LuTiSbO6 (P312) was studied in DFT (LDA), where its calculated band gap equals 2.8 eV.
Within DFT-HSE06, Al$_{2}$GaBN$_{4}$ (I$\bar{4}$2m, no. 121) (-2% biaxial strain in the (001) plane) is found to have a calculated band gap of 4.5 eV.
Au$_{3}$Sr$_{2}$Ge (R$\bar{3}$m, no. 166) (+1.5% biaxial strain in the (0001) plane) was studied in SCAN, where its calculated band gap equals 0.0 eV.
AlB2-type VB$_{2}$ (P6/mmm, no. 191) (+4.5% shear strain between [0001] and [1-100]) was studied in PBEsol+DMFT, where its calculated band gap equals 0.0 eV. As measured, unstrained VB2 (P6/mmm) has a band gap of 0 eV (a metal, no gap).
Within BLYP, AuCu2Zn (I-4m2) is found to have a calculated band gap of 0.0 eV.
Within DFT-HSE06, Tl$_{3}$AsSe$_{3}$ (R3m, no. 160) is found to have a calculated band gap of 0.8 eV. Experiment gives it a band gap of 1.3 eV.
Within DFT-PBEsol, FeSr$_{2}$BaO$_{5}$ (Immm, no. 71) is found to have a calculated band gap of 0.0 eV.
Within GW (G0W0@r2SCAN), HfS$_{2}$ (R$\bar{3}$m, no. 166) (+1% uniaxial strain along [0001]) (remark: doubtful: the step to a band edge, which was taken from another method's bands, may not hold here) is found to have a calculated band gap of 2.2 eV. Experiment gives unstrained HfS2 (1T octahedral layered, P-3m1) a band gap of 1.96 eV.
VSnS2Te2 (P3m1) was studied in rVV10, where its calculated band gap equals 0.0 eV.
ordered Si$_{0.125}$Ge$_{0.875}$ (P$\bar{4}$m2, no. 115) was studied in DFT (LDA), where its calculated band gap equals 0.2 eV.
Zn$_{2}$La$_{2}$PSbO$_{2}$ (P4mm, no. 99) was studied in sX-LDA, where its calculated band gap equals 0.7 eV.
MgLu3C (Pm-3m) was studied in DFT-HSE06, where its calculated band gap equals 0.0 eV.